Calculated properties

formula	symmetry	measured	theory	remark	enthalpy of formation [eV atom⁻¹]
In3Lu5	P63/mcm	-	optB86b-vdW	-	-0.34
calcite CaCO3	R-3c	formation enthalpy -1206.9 kJ/mol (298 K)	optB88-vdW	-	-2.47
AuHf	P4/nmm	-	HSE06	-	-0.56
CeB6	Pm-3m	formation enthalpy -81 kcal/mol (298 K)	optB86b-vdW	-	-0.52
gamma-Sn3N4	-	-	r2SCAN	-	0.10
Co2B	I4/mcm	-	AM05	-	-0.33
cubic BaF2	-	formation enthalpy -1207.1 kJ/mol, or -4.1703 eV/atom (298 K)	revTPSS	-	-3.87
MoCdTeO6	P-421m	-	PBEsol	-	-1.55
fluorapatite (Ca5P3O12F)	-	formation enthalpy -1640.7 kcal/mol (fluoroapatite, 298 K, oxide melt calorimetry)	vdW-DF3-opt2	-	-3.19
CuSe3Br	Pmna	-	BLYP	it relaxed far from the starting structure	-0.16
ilmenite-type TiNiO3	-	formation enthalpy -287.35 kcal/mol, or -2.4921 eV/atom (298 K)	HSE06+D3	D3 may have made this false	-2.53
D019 CdMg3	-	formation enthalpy -22.6 kJ/mol for CdMg3, or -0.0585 eV/atom (DO19)	HSE06+D3	-	-0.08
YB6	Pm-3m	-	PBE	-	-0.41
B2 IrY	-	formation enthalpy -132 kJ/mol (powder, direct synthesis calorimetry at 1473 K)	MS2	-	-0.68
L12 YPd3	Pm-3m	formation enthalpy -316 kJ/mol (direct synthesis calorimetry)	r2SCAN+rVV10	-	-0.88
szomolnokite (FeSO4·H2O)	C2/c	formation enthalpy -1243.7 kJ/mol for FeSO4(H2O) (298 K)	revPBE+D3	D3 may have made this false	-1.15
CaC2-type BaC2	-	formation enthalpy -18 kcal/mol (298 K)	vdW-DF3-opt2	-	0.02
Nb4Sr5O15	P-3c1	-	BLYP	-	-3.09
Pb2O3	P21/c	formation enthalpy -491.7 kJ/mol (298 K)	HSEsol	-	-0.94
scacchite (MnCl2)	R-3m	formation enthalpy -481.3 kJ/mol (scacchite, 298.15 K)	PBEsol	-	-1.03
alpha-Ta5Si3	I4/mcm	formation enthalpy -334.9 kJ/mol	revPBE	-	-0.60
Mn5Si3-type Zr5Si3	-	formation enthalpy -146.7 kcal/mol, or -0.7952 eV/atom (298 K)	PBE+D3	-	-0.90
Sr2Si5N8	Pmn21	-	HSE06	-	-1.27
AgVO8I2	Pccn	-	r2SCAN, corrected for spin-orbit coupling	-	-0.90